At the LAK level, the (110) surface of CsK2Sb (Fm-3m) (9.1 Å thick film) shows an ionization potential of 2.76 eV. Experiment gives CsK2Sb (Fm-3m) an ionisation energy of 1.93 eV (film, photoemission spectral response). According to PET-OMAD-S (machine-learned potential), the (100) surface of Pt4In (I4/m) (9.4 Å thick film) has a surface energy of 1.64 J/m².